formula; symmetry; method; remark; result; experimental value
ZrBeHg; Cmcm; DFT (r2SCAN); -; "imaginary part of the interband dielectric function at 0.5 eV 27; imaginary part of the interband dielectric function at 0.75 eV 23; imaginary part of the interband dielectric function at 1 eV 24; imaginary part of the interband dielectric function at 1.25 eV 29; imaginary part of the interband dielectric function at 1.5 eV 31; imaginary part of the interband dielectric function at 2 eV 40"; -
Zr4C2Bi; #166; DFT (r2SCAN); -; "minimum Zr–C interatomic distance 2.29 Å; minimum Zr–Bi interatomic distance 3.17 Å"; -
Pd6TiHf; #123; DFT (r2SCAN); -; "closest Pd–Pd contact distance 2.76 Å; minimum Ti–Pd interatomic distance 2.76 Å; minimum Hf–Pd interatomic distance 2.79 Å"; -
InPd6V; #123; DFT (r2SCAN); -; magnetization M 0.00 μB/atom; -
Ba6PoO8; #225; DFT (r2SCAN); -; "minimum Po–O interatomic distance 2.30 Å; minimum Ba–O interatomic distance 2.72 Å"; -
AlSiSe; #166; r2SCAN+rVV10; -; "hole effective mass in the ab plane 2.1 m0; m*_h,∥c 0.18 m0"; -
AlNi9Ta2; #123; DFT (r2SCAN); -; interband ε_2 averaged over 800–2500 nm 35; -
Ga3MnSc4; #166; DFT (r2SCAN); -; "absorption cross section per particle volume (C_abs/V) for a small sphere immersed in water, 400 to 700 nm 14 μm²/μm³; absorption cross section per particle volume (C_abs/V) for a small sphere immersed in water, 700 to 1350 nm 6.6 μm²/μm³"; -
TiRhMnSe4; #8; DFT (r2SCAN); -; "elastic shear modulus 32.5 GPa; elastic modulus (E) 84.1 GPa; Poisson coefficient 0.29; theoretical density 6.25 g/cm3; K 67.4 GPa; universal anisotropy index (5G_V/G_R + K_V/K_R − 6) 0.27"; -
Ca2PdCu3P4; P-4m2; DFT (r2SCAN); -; "calcium 3d density of states at the Fermi energy per eV per calcium atom 0.18; palladium 4d density of states at the Fermi energy per eV per palladium atom 0.46; copper 3d density of states at the Fermi energy per eV per copper atom 0.19; phosphorus 3p density of states at the Fermi energy per eV per phosphorus atom 0.48"; -
PuAgCsBr5; #15; r2SCAN+rVV10; -; "unsigned on-site spin magnetic moment (Pu, w/ SOC) 4.62 μ_B; net spin magnetisation including spin-orbit coupling 4.85 μB per formula unit"; -
InNi4Sb12; #204; DFT (r2SCAN); -; "average Bader charge of Ni -0.22 e; average Bader charge of In 0.42 e; average Bader charge of Sb 0.04 e"; -
RhTlKF6; #149; DFT (r2SCAN); -; largest on-site spin moment (sphere-integrated) 0.32 μ_B; -
NiNa3O3; #2; r2SCAN+U shifted to the HSE06 gap; -; "refractive index at 589 nm in a direction 53° from the a axis 1.70; refractive index at 589 nm in a direction 38° from the a axis 1.91; index of refraction at 28° to the b-axis for a wavelength of 589 nm 2.01"; -
InCuPd2; #123; DFT (r2SCAN); -; "minimum Pd–Cu interatomic distance 2.75 Å; minimum Pd–In interatomic distance 2.75 Å"; -
Cu4Y; #139; DFT (r2SCAN); -; "avg. Bader vol. (Y) 14.4 Å^3; avg. Bader vol. (Cu) 15.4 Å^3"; -
Al3Pt2NiHf3; #189; DFT (r2SCAN); metallic, and in good metals electrons carry most of the heat; "bulk modulus divided by modulus of rigidity 1.96; longitudinal acoustic velocity 4.93 km/s; transverse sound velocity 2.72 km/s; average sound speed v_avg 3.03 km/s; Θ_D 352 K; minimum lattice thermal conductivity κ_min 0.88 W m-1 K-1"; -
InMgY; #194; DFT (r2SCAN); -; "principal EFG component V_zz at the In site 6.61 ×10²¹ V/m²; η_Q(In) 0.00; magnitude of e²qQ/h at the In site 123 MHz; highest nuclear quadrupole resonance frequency of indium 20.6 MHz"; -
Ga2FeSeS3; #1; DFT (r2SCAN); -; "m_h at 3° to [100] 2.0 m0; effective mass of holes at an angle of 22° to [1−11] 25 m0; effective hole mass at 13 degrees from the direction perpendicular to the a–c plane 47 m0"; -
Pd2FeNa3O6; #2; r2SCAN+U; -; electron effective mass 4.30 m0; -
Ba5Zn; P4/mmm; DFT (r2SCAN); -; "avg. Bader vol. (Ba) 56.9 Å^3; avg. Bader vol. (Zn) 46.4 Å^3"; -
MoWSe4; #187; GW (G0W0 from r2SCAN); -; "computed smallest valence-to-conduction band separation at the same k-point 1.68 eV; Z_VBM 0.75; Z(CBM) 0.76; computed fundamental gap including spin–orbit effects 1.29 eV; computed SOC-corrected minimum direct gap 1.42 eV"; "Mo0.5W0.5Se2 (monolayer, P63/mmc): optical gap = 1.57 eV (monolayer, 300 K, photoluminescence); MoWSe4 (alloy, P63/mmc): smallest direct gap = 1.6 eV (80 K, reflectance)"
FeMn4Nb; #216; DFT (r2SCAN); -; "per-atom electron population of the occupied Nb(4d) states 4.5; occupied Nb 4d band center relative to the Fermi level -2.23 eV; per-atom electron population of the occupied Mn(3d) states 5.8; occupied Mn 3d band center relative to the Fermi level -2.33 eV; per-atom electron population of the occupied Fe(3d) states 6.5; occupied Fe 3d band center relative to the Fermi level -3.25 eV"; -
PdNiLa2N; #123; DFT (r2SCAN); -; "avg. Bader vol. (La) 21.4 Å^3; avg. Bader vol. (Ni) 16.2 Å^3; avg. Bader vol. (Pd) 27.8 Å^3; avg. Bader vol. (N) 12.0 Å^3"; -